Simulation summary

r2SCAN gives La4Rh3Zn [Pmm2, orthorhombic] an occupation n_3d per Zn atom of 9.9 and an occupied Zn 3d band center relative to the Fermi level of -7.44 eV.
r2SCAN gives ScAu2Ga [P63/mmc, hexagonal] a formation energy from the elements of -0.7 eV atom⁻¹.
r2SCAN+U predicts that Ba3NiRu2O9 [P63/mmc, hexagonal] has an occupation n_2p per O atom of 5.1 and a centroid of the occupied O 2p PDOS (E_VBM = 0) of -2.94 eV.
r2SCAN gives La2Pt4ZnGe3 [P-4m2, tetragonal] an interband ε2 at 3 eV of 9.5 and an interband ε2 at 5 eV of 8.0.
r2SCAN+rVV10 predicts that Fr2TlCl3 [R-3c, rhombohedral] has an occupation n_6s per Tl atom of 1.9, a centroid of the occupied Tl 6s PDOS (E_VBM = 0) of -3.57 eV, an occupation n_6p per Tl atom of 0.7, an occupation n_3p per Cl atom of 5.7 and a centroid of the occupied Cl 3p PDOS (E_VBM = 0) of -1.42 eV.
r2SCAN gives Y4RhSeS2 [P2/m] an unscreened Drude plasma frequency ħω_p of 2.91 eV, a minimum Drude plasma frequency over polarization directions of 2.47 eV, a position of the lowest plasmon resonance of 12.39 eV, an αs (opaque sample) of 56 %, a luminous transmittance T_lum for a 10 nm thin film of 43 % and a bandwidth of hyperbolic dispersion of 0.00 eV.
r2SCAN+rVV10 predicts that Am2Br5 [P21/m] has a closest Am–Br contact distance of 2.92 Å.
r2SCAN predicts that Mg5ZnGa [P4/mmm, tetragonal] has a ⟨V_Bader⟩(Mg) of 12.1 Å³, a ⟨V_Bader⟩(Zn) of 43.8 Å³ and a ⟨V_Bader⟩(Ga) of 42.4 Å³.
In the lab, ScCl3·6H2O (P21/c) shows a volume of 11.47 Å³/atom (173 K, diffraction). r2SCAN+rVV10 predicts that ScCl3·6H2O [P21/c] has an average volume per atom of 11 Å³ per atom.
r2SCAN gives Rb2HgF5 [C2/c] a C44 of 15.6 GPa, a C55 of 7.1 GPa, a C66 of 6.5 GPa, a C15 of 3.3 GPa, a C25 of -4.3 GPa and a C35 of -4.7 GPa.
In experiments on CaTiO3 (Pnma), the density is 3.98 g/cm³ (298 K). r2SCAN gives CaTiO3 [P21/c] a ΔE_hull of 93 meV/atom, a cohesive energy of the solid of 6.41 eV atom⁻¹ and a ρ of 3.51 g/cm3.
r2SCAN+rVV10 predicts that C5H4BrNO3 [Pna21, orthorhombic] has a main component Vzz of the EFG tensor at N of -1.39 ×10²¹ V/m², a quadrupole asymmetry parameter for nitrogen of 0.90, a size of the N NMR quadrupolar coupling CQ of 0.689 MHz, a highest zero-field quadrupole resonance frequency of the N nuclei of 0.672 MHz, a main component Vzz of the EFG tensor at Br of 76.5 ×10²¹ V/m² and a quadrupole asymmetry parameter for bromine of 0.01.
r2SCAN gives Ca3RhIn [Fmmm, orthorhombic] a Drude plasma energy ħΩ_p of 3.81 eV, an rms electron group velocity at EF of 5.05 ×10⁵ m/s, a ρ·λ of 18.5 ×10⁻¹⁶ Ω m², a lowest Drude plasma frequency of 2.86 eV, a maximum plasma frequency of 5.18 eV and a product of resistivity and electron mean free path along the most favourable axis of 11.4 ×10⁻¹⁶ Ω m².
r2SCAN+rVV10 predicts that BaSrNi3 [P3m1, trigonal] has a d ln M/d ln V of 0.71 and a bulk modulus of elasticity of 33.1 GPa.
r2SCAN predicts that LaNiIr [Imma] has an interband ε2 at 3 eV of 19 and an interband ε2 at 5 eV of 10.
r2SCAN predicts that CaPd2Al [P63/mmc, hexagonal] has a ⟨q_Bader⟩(Ca) of 1.41 e, a ⟨q_Bader⟩(Pd) of -1.46 e and a ⟨q_Bader⟩(Al) of 1.51 e.